| compound | symmetry | system | functional | remark | result | experimental value |
|---|---|---|---|---|---|---|
| Sc$_7$Y$_7$TeSe$_{13}$ | #146 | - | HSEsol | - | D(E) averaged from about 0.4 eV below to about 0.4 eV above E$_F$ 0.437 states/eV per atom | - |
| AgAsO$_3$ | #148 | neutral Ag antisite on the As site, 30-atom cell, from the pure elements | r2SCAN meta-GGA | - | E$_{form}$ 5.89 eV | - |
| InGa4As3Sb2 | R3m | (11-20) surface, 6.3 Å film | r2SCAN meta-GGA | - | surface formation energy 0.60 J m-2 | - |
| CuTi$_5$Sb$_2$ | #140 | Hf at the Ti position (6-fold site), 10% Hf | GGA-PBEsol | - | D(E) averaged from about 0.4 eV below to about 0.4 eV above E$_F$ 1.158 states/eV per atom | - |
| Cu$_6$BaAs$_2$ | #123 | P at the As position, 1 in 8 | rev-vdW-DF2 | - | D(E) averaged from about 0.4 eV below to about 0.4 eV above E$_F$ 0.300 states/eV per atom | - |
| BeZn3S4 | P-43m | Ga substituting for Zn, 1 in 12 | evGW0@r²SCAN | - | computed widest DOS gap near the Fermi level E$_F$ 2.622 eV; computed HOMO-LUMO energy gap ΔE$_{HL}$ 0.868 eV | - |
| Ir$_4$MnCa$_2$P$_3$ | #115 | Cu at the Ir position (site 2 of 3), 12.5% Cu | HSE06 hybrid DFT | not the ground state | D(E) averaged from about 0.4 eV below to about 0.4 eV above E$_F$ 0.354 states/eV per atom; spin polarization near E$_F$ -7.36 %; net μ$_{spin}$ per cell 8.364 Bohr magnetons; largest on-site spin moment 4.044 Bohr magnetons | - |
| MgLiCl$_2$Br | #11 | - | HSE06 hybrid DFT | - | shortest nearest-neighbor distance 2.382 Å | - |
| lithium hexatitanate | #12 | - | r²SCAN0 | - | computed widest DOS gap near the Fermi level E$_F$ 5.679 eV; computed HOMO-LUMO energy gap ΔE$_{HL}$ 5.679 eV | band gap = 3.52 eV (powder) |
| Sn$_2$SrBaF$_{12}$ | #166 | - | r2SCAN meta-GGA | - | strong-absorption onset (α = 10 μm⁻¹) 7.014 eV; reflectance at 589 nm 4.105 %; n at 589 nm 1.508; k at 589 nm 0.000; n at 193 nm 1.745; k at 193 nm 0.031 | - |
| vanadium disulfide | #186 | Bi at the vanadium position, 1 in 8 | SCAN | doubtful: it includes the strain energy of another functional's geometry | energy of substitution 3.94 eV | - |
| (101) In$_2$Ir surface | #140 | 8.5 Å film | r²SCAN+rVV10 | - | D(E) averaged from about 0.2 eV below to about 0.2 eV above E$_F$ 0.581 states/eV per atom | - |